Calculations on cubic ScPd2Al (Fm-3m) (lattice fixed to that of ScPd2Sn) with DFT-LDA (remark: without LO-TO splitting) yield a highest Γ-point phonon frequency of 234 cm^-1.
With DFT (PBEsol), we obtain for rhombohedral Ba2CuO2Br (R-3m) (remark: without LO-TO splitting) a highest Γ-point phonon frequency of 644 cm^-1.
With DFT (PBEsol), we obtain for rocksalt NaBr (Fm-3m) (+1% uniaxial deformation along [001]) (remark: without LO-TO splitting) a highest Γ-point phonon frequency of 140 cm^-1. Experimentally, NaBr (Fm-3m) has a highest zone-centre phonon of 135 cm⁻¹ (film, far-infrared transmission).
With PET-MAD-S 1.6 (machine-learned potential), we obtain for trigonal AuCuAl2 (P3m1) (remark: without LO-TO splitting) a highest Γ-point phonon frequency of 348 cm^-1.
With r2SCAN+D3(BJ), we obtain for trigonal InGaAlP3 (P3m1) (remark: without LO-TO splitting) a highest Γ-point phonon frequency of 448 cm^-1.
With PET-OMAD-S (machine-learned potential), we obtain for cubic HgF2 (Fm-3m) (remark: without LO-TO splitting) a highest Γ-point phonon frequency of 230 cm^-1.
Calculations on trigonal HfTa2CN2 (P3m1) with PET-MAD-S 1.6 (machine-learned potential) (remark: without LO-TO splitting) yield a highest Γ-point phonon frequency of 611 cm^-1.
Calculations on hexagonal TiNbCo6 (P-6m2) with r2SCAN meta-GGA (remark: without LO-TO splitting) yield a highest Γ-point phonon frequency of 310 cm^-1.